First-principles data

compound, space group, case, method, calculated energy gap [eV], expt.
cubic strontium titanium trioxide, Pm-3m, +3% equibiaxial strain in (001), PBE, 1.8, "unstrained SrTiO3 (Pm-3m): band gap = 3.2 eV (powder, photoelectrochemical photocurrent spectrum)"
Ta3Mo, P4/mmm, -2.25% biaxial strain in the (001) plane, PBEsol, 0.0, -
InGa5P6, Cm, -, PBE, 1.0, -
Sn2O3, P21/c, -, PBEsol, 1.2, -
MgZn3S2Se2, Pm, -, HSE06+D3(BJ), 2.7, -
Ru4Pt, P-3m1, "(0001) biaxial strain, ε_∥ = -3%, ε_⊥ = 0", LAK, 0.0, -
Zn2NCl, P3m1, -, PBEsol0, 1.6, Zn2NCl (Pna21): band gap = 3.21 eV
Ca2PbO4, Pbam, -, HSE06@PBE, 2.7, "optical gap = 2.94 eV (from a Tauc plot, at an unstated temperature, by diffuse reflectance, on a powder)"
BC2P, P2221, uniaxial strain ε = -1.2% along [100], PBE0@PBE, 2.4, -
strontium aluminum niobate, P4/mmm, -, HSE06@PBE, 2.5, -
Pb2ZrNbO6, P4/mmm, +1% equibiaxial strain in (001), PBEsol, 0.0, -
chromic anhydride, Ama2, -3.6% equibiaxial strain in (001), HSE06, 3.3, unstrained CrO3 (Ama2): optical gap = 2.0 eV
Sc5In2GaN8, Cm, "under uniaxial strain of +1.5% in the [100] direction, other dimensions fixed", LAK, 1.7, -
TaWCo3Cu, R3m, -0.5% biaxial strain in the (0001) plane, PBE, 0.0, -
W2Mo2Se7Te, Pm, -2% equibiaxial strain in (001), PBE0@PBE, 1.9, -
LaYTaNbO8, P2, +1.5% equibiaxial strain in (001), HSE06@PBE, 5.5, -